Calculated properties

crystal & space group & system & measured & method & remark & result \\
\hline
InGa3P3As & Amm2 & - & - & DD-r²SCANH & - & theoretical largest Eg near the Fermi energy 1.825 eV; theoretical energy of the lowest unoccupied state relative to the highest occupied state 1.825 eV \\
K2Li2SSe & P4mm & N substituting for S, 1 in 4 & - & DFT (PBEsol) & doubtful & theoretical largest Eg near the Fermi energy 1.528 eV \\
ordered Cd0.5Zn0.5Te & P-4m2 & point defect Hg_Zn, on 1 of 8 sublattice sites & - & DD-RSH-CAM & - & theoretical largest Eg near the Fermi energy 1.860 eV; theoretical energy of the lowest unoccupied state relative to the highest occupied state 1.860 eV \\
rhombohedral LaGaO3 & R-3c & point defect Y_La, on 1 of 6 sublattice sites & undoped LaGaO3 (Pnma): band gap = 4.4 eV & HISS & - & theoretical largest Eg near the Fermi energy 6.848 eV; theoretical energy of the lowest unoccupied state relative to the highest occupied state 6.848 eV \\